Simulation summary

Mg₂N₃Nb [C2/c]
functional: PET-MAD-S 1.6+D3(BJ) (machine-learned potential)
mean lattice thermal conductivity at 300 K: 27.28 W/(m K)
mean lattice thermal conductivity at 300 K with a single isotope of each element: 27.68 W/(m K)

2H-silicon carbide [P6₃mc], (112̄0) plane strained biaxially by +1.5%
functional: PET-OMAD-S (machine-learned potential)
mean lattice thermal conductivity at 300 K: 378.9 W/(m K)
lattice thermal conductivity across the c axis at 300 K: 402.3 W/(m K)
lattice thermal conductivity along the c axis at 300 K: 331.9 W/(m K)
mean lattice thermal conductivity at 300 K with a single isotope of each element: 424.0 W/(m K)
lab value: unstrained SiC (4H, P63mc): thermal conductivity = 345 W/(m K) (single crystal, along c, 300 K, semi-insulating); unstrained SiC (6H, P63mc): thermal conductivity = 4.9 W/(cm K) (in the basal plane, 298 K); unstrained SiC (hexagonal (4H/6H)): thermal conductivity = 500 W/(m K)

InGaAlN3 [P3m1], -2% biaxial strain in the (11-20) plane
functional: PET-OMat-S (machine-learned potential)
mean lattice thermal conductivity at 300 K: 64.83 W/(m K)
lattice thermal conductivity across the c axis at 300 K: 76.51 W/(m K)
lattice thermal conductivity along the c axis at 300 K: 41.45 W/(m K)
mean lattice thermal conductivity at 300 K with a single isotope of each element: 66.60 W/(m K)

LiPRuZr [F4̄3m]
functional: r²SCAN
mean lattice thermal conductivity at 300 K: 7.877 W/(m K)
mean lattice thermal conductivity at 300 K with a single isotope of each element: 8.072 W/(m K)

β-silicon nitride, at 6 GPa
functional: PET-MAD-S 1.6 (machine-learned potential)
mean lattice thermal conductivity at 300 K: 157.0 W/(m K)
lattice thermal conductivity across the c axis at 300 K: 100.8 W/(m K)
lattice thermal conductivity along the c axis at 300 K: 269.5 W/(m K)
mean lattice thermal conductivity at 300 K with a single isotope of each element: 164.3 W/(m K)
lab value: Si3N4 (P63/m) at ambient pressure: thermal conductivity = 30 W/(m K) (ceramic, hot-pressed, average of commercial grades), thermal conductivity = 69 W/(m K) (in the basal plane, 300 K), thermal conductivity = 180 W/(m K) (along c, 300 K)

ordered Hf₀.₅Zr₀.₅O₂ [Cmmm], (100) plane strained biaxially by +0.5%
functional: PET-MAD-S 1.6 (machine-learned potential)
mean lattice thermal conductivity at 300 K: 18.25 W/(m K)
mean lattice thermal conductivity at 300 K with a single isotope of each element: 18.42 W/(m K)

ordered Zn₀.₅Cd₀.₅Te [P4̄m2]
functional: PET-OMat-S+D3(BJ) (machine-learned potential)
mean lattice thermal conductivity at 300 K: 5.450 W/(m K)
lattice thermal conductivity across the c axis at 300 K: 5.668 W/(m K)
lattice thermal conductivity along the c axis at 300 K: 5.014 W/(m K)
mean lattice thermal conductivity at 300 K with a single isotope of each element: 5.568 W/(m K)
lab value: Zn0.5Cd0.5Te (alloy, F-43m): thermal conductivity = 2.473 W/(m K) (295 K, photopyroelectric diffusivity and effusivity)

ordered NaBeP₀.₅As₀.₅ [P6̄m2]
functional: r²SCAN
mean lattice thermal conductivity at 300 K: 10.02 W/(m K)
lattice thermal conductivity across the c axis at 300 K: 14.01 W/(m K)
lattice thermal conductivity along the c axis at 300 K: 2.033 W/(m K)
mean lattice thermal conductivity at 300 K with a single isotope of each element: 10.02 W/(m K)

LuNi₂Sb₂Y [P4̄m2]
functional: r²SCAN
mean lattice thermal conductivity at 300 K: 6.490 W/(m K)
lattice thermal conductivity across the c axis at 300 K: 6.553 W/(m K)
lattice thermal conductivity along the c axis at 300 K: 6.365 W/(m K)
mean lattice thermal conductivity at 300 K with a single isotope of each element: 6.596 W/(m K)

ordered Mg₀.₇₅Zn₀.₂₅O [Pm3̄m], (001) plane strained biaxially by +1%
functional: r²SCAN
mean lattice thermal conductivity at 300 K: 21.77 W/(m K)
lattice thermal conductivity across the c axis at 300 K: 21.31 W/(m K)
lattice thermal conductivity along the c axis at 300 K: 22.69 W/(m K)
mean lattice thermal conductivity at 300 K with a single isotope of each element: 22.52 W/(m K)

ordered Mg₀.₅Zn₀.₅S [P3m1], at 2 GPa
functional: r²SCAN
mean lattice thermal conductivity at 300 K: 17.60 W/(m K)
lattice thermal conductivity across the c axis at 300 K: 19.13 W/(m K)
lattice thermal conductivity along the c axis at 300 K: 14.55 W/(m K)
mean lattice thermal conductivity at 300 K with a single isotope of each element: 18.42 W/(m K)

BeCd₃S₄ [P4̄3m]
functional: PBEsol
mean lattice thermal conductivity at 300 K: 7.745 W/(m K)
mean lattice thermal conductivity at 300 K with a single isotope of each element: 8.015 W/(m K)